HSE06 predicts that chalcopyrite ZnSnAs$_{2}$ (space group I$\bar{4}$2d, No. 122) ((001) in-plane biaxial strain of +0.5%) has a calculated direct gap E$_{g}$,dir of 0.608 eV, an elastic strain energy of 0.357 meV per atom and a mean in-plane stress (negative in compression) of 0.456 GPa. Measurements on unstrained ZnSnAs2 (I-42d) find a band gap of 0.75 eV. HSE06 gives Au2ZnSiS4 (space group Pmn21) a calculated direct gap E$_{g}$,dir of 2.578 eV. PBEsol predicts that ordered Cs$_{0.5}$K$_{0.5}$LiS (space group P4mm, No. 99) has a calculated direct gap E$_{g}$,dir of 2.744 eV. evGW@r2SCAN gives Cs4Sn3PbSb4 (space group P3m1) a calculated direct gap E$_{g}$,dir of 0.406 eV.